WRu2Ir (space group Ama2) / r2SCAN+SOC / density of states within about 0.2 eV of the Fermi energy: 0.600 states/eV per atom
NiRu3 (space group C2/m) / HSE12s / density of states within about 0.2 eV of the Fermi energy: 0.854 states/eV per atom / average Fermi velocity: 5.100 10⁵ m/s
Y3Ru2Au (space group P4/mmm), -1.5% uniaxial strain along [100] / r2SCAN-L / density of states within about 0.2 eV of the Fermi energy: 0.491 states/eV per atom / energy relative to the unstrained structure: 1.994 meV per atom / uniaxial stress (tension positive): -2.069 GPa
tetragonal WFe2Ni (space group I4/mmm) / DFT-PBEsol / density of states within about 0.2 eV of the Fermi energy: 0.956 states/eV per atom / average Fermi velocity: 3.131 10⁵ m/s / spin polarisation in the vicinity of the Fermi level: -37.07 % / G_VRH: 116.9 GPa / Young's modulus (Voigt–Reuss–Hill average): 305.4 GPa / C11: 363.2 GPa
Ag3NiCu2Sn2 (space group Amm2) / DFT (r2SCAN) / density of states within about 0.2 eV of the Fermi energy: 0.386 states/eV per atom
tetragonal BeAg2SnTe4 (space group I-42m), strained +1.5% in shear between [100] and [001] / DFT (r2SCAN) / density of states within about 0.2 eV of the Fermi energy: 0.095 states/eV per atom / energy relative to the unstrained structure: 0.470 meV per atom / shear stress τ: 0.334 GPa
tetragonal Ni7Al (space group I4/mmm) / DFT-PBEsol / density of states within about 0.2 eV of the Fermi energy: 1.277 states/eV per atom / spin polarisation in the vicinity of the Fermi level: -68.16 % / G_VRH: 100.7 GPa / Young's modulus (Voigt–Reuss–Hill average): 261.6 GPa / C11: 294.7 GPa / C12: 175.4 GPa
trigonal BaSrZn2SiGa (space group P3m1) / hybrid DFT (HSE06) (remark: doubtful: the average over energy may be far from the value at the Fermi level itself, and can even change the other way) / density of states within about 0.2 eV of the Fermi energy: 0.472 states/eV per atom
Ni5In (space group Cmmm) / DFT-PBEsol / density of states within about 0.2 eV of the Fermi energy: 1.356 states/eV per atom / spin polarisation in the vicinity of the Fermi level: -50.66 % / G_VRH: 75.04 GPa / Young's modulus (Voigt–Reuss–Hill average): 199.2 GPa / largest atomic spin magnetic moment: 0.321 μ_B / isotropic Poisson ratio (VRH): 0.328
β-tin (space group I41/amd), uniaxial strain ε = -0.5% along [001] / DFT (r2SCAN) / density of states within about 0.2 eV of the Fermi energy: 0.444 states/eV per atom / average Fermi velocity: 13.29 10⁵ m/s / energy relative to the unstrained structure: 0.187 meV per atom / uniaxial stress (tension positive): -0.327 GPa
trigonal InGa3PSb3 (space group P3m1), uniaxial strain ε = -3% along [1-100] / DFT-PBEsol / density of states within about 0.2 eV of the Fermi energy: 0.096 states/eV per atom / energy relative to the unstrained structure: 5.514 meV per atom / uniaxial stress (tension positive): -2.124 GPa
trigonal Zr4Si2CN (space group P-3m1), biaxially strained by -1.5% in the (0001) plane / MS0 / density of states within about 0.2 eV of the Fermi energy: 0.323 states/eV per atom / energy relative to the unstrained structure: 6.280 meV per atom / average of the two in-plane principal stresses (tension taken as positive): -4.176 GPa
L12 Pt3Al, biaxially strained by -3.6% in the (001) plane / DFT-PBEsol / density of states within about 0.2 eV of the Fermi energy: 0.636 states/eV per atom / average Fermi velocity: 3.936 10⁵ m/s / energy relative to the unstrained structure: 50.31 meV per atom / average of the two in-plane principal stresses (tension taken as positive): -16.52 GPa
CsCl-type iron monoaluminide / r2SCAN+SOC / density of states within about 0.2 eV of the Fermi energy: 1.066 states/eV per atom / largest atomic spin magnetic moment: 0.896 μ_B / largest magnitude of the atomic orbital moment μL: 0.046 μ_B [expt.: ordered moment = 0 μB (for Fe)]
tetragonal Zn2PS4 (space group I-42m), cell parameters taken from Cu2PS4 / WC / density of states within about 0.2 eV of the Fermi energy: 0.371 states/eV per atom
tetragonal W2RhCu (space group I4/mmm) / hybrid DFT (HSE06) / density of states within about 0.2 eV of the Fermi energy: 0.809 states/eV per atom / average Fermi velocity: 4.057 10⁵ m/s
hexagonal CuInBi (space group P63mc), cell parameters taken from AuInBi / DFT-PBEsol / density of states within about 0.2 eV of the Fermi energy: 0.513 states/eV per atom
orthorhombic ZrMo2C (space group Cmmm) / HSEsol / density of states within about 0.2 eV of the Fermi energy: 0.555 states/eV per atom / average Fermi velocity: 3.873 10⁵ m/s
orthorhombic ordered Mg1.5Zn0.5Cu (space group Cmmm) / MS-PBEl / density of states within about 0.2 eV of the Fermi energy: 0.283 states/eV per atom
tetragonal SrNiRuGe2 (space group I-4m2) / DFT-PBEsol / density of states within about 0.2 eV of the Fermi energy: 0.381 states/eV per atom / G_VRH: 57.42 GPa / Young's modulus (Voigt–Reuss–Hill average): 142.0 GPa / C11: 180.4 GPa / C12: 73.02 GPa / C13: 60.11 GPa
cubic MgTiPtCu (space group F-43m), cell parameters taken from MgTiPtPd / r2SCAN+SOC / density of states within about 0.2 eV of the Fermi energy: 0.750 states/eV per atom / average Fermi velocity: 3.168 10⁵ m/s
hexagonal MoN (molybdenum mononitride) (space group P63/mmc) / DFT (LDA) / density of states within about 0.2 eV of the Fermi energy: 0.373 states/eV per atom
CsCl-type PdIn, uniaxial strain ε = +0.75% along [111] / SOGGA / density of states within about 0.2 eV of the Fermi energy: 0.334 states/eV per atom / average Fermi velocity: 10.31 10⁵ m/s / energy relative to the unstrained structure: 0.356 meV per atom / uniaxial stress (tension positive): 1.114 GPa
monoclinic ZrSiP2 (space group Pm) / DFT (r2SCAN) / density of states within about 0.2 eV of the Fermi energy: 0.033 states/eV per atom
tetragonal ZrInSi2 (space group P4/mmm), cell parameters taken from ZrInAl2 / LAK / density of states within about 0.2 eV of the Fermi energy: 0.480 states/eV per atom
hexagonal TaN (tantalum nitride) (space group P-62m), biaxially strained by -0.8% in the (0001) plane / DFT (r2SCAN) / density of states within about 0.2 eV of the Fermi energy: 0.084 states/eV per atom / energy relative to the unstrained structure: 3.301 meV per atom / average of the two in-plane principal stresses (tension taken as positive): -5.844 GPa
Ni2AgAl3 (space group P4/mmm) / DFT (LDA) / density of states within about 0.2 eV of the Fermi energy: 0.307 states/eV per atom
orthorhombic VNb2CN2 (space group Amm2) / DFT (r2SCAN) / density of states within about 0.2 eV of the Fermi energy: 0.496 states/eV per atom / isotropically averaged Drude plasma energy: 3.350 eV / ρ × λ (directional average): 14.19 10⁻¹⁶ Ω m²
tetragonal YAg2 (space group I4/mmm) / optB88-vdW / density of states within about 0.2 eV of the Fermi energy: 0.432 states/eV per atom / average Fermi velocity: 5.668 10⁵ m/s
rhombohedral lanthanum ferrite, uniaxial strain ε = -3% along [0001] / r2SCAN+rVV10 (remark: doubtful: the average over energy may be far from the value at the Fermi level itself, and can even change the other way) / density of states within about 0.2 eV of the Fermi energy: 0.269 states/eV per atom
tetragonal Rh2PdZn3 (space group P4/mmm), biaxially strained by +1% in the (100) plane / HSE12s / density of states within about 0.2 eV of the Fermi energy: 0.292 states/eV per atom / energy relative to the unstrained structure: 1.920 meV per atom / average of the two in-plane principal stresses (tension taken as positive): 2.226 GPa
orthorhombic AuGa2 (space group Ibam) / DFT-PBEsol / density of states within about 0.2 eV of the Fermi energy: 0.311 states/eV per atom / isotropically averaged Drude plasma energy: 6.710 eV / ρ × λ (directional average): 11.55 10⁻¹⁶ Ω m²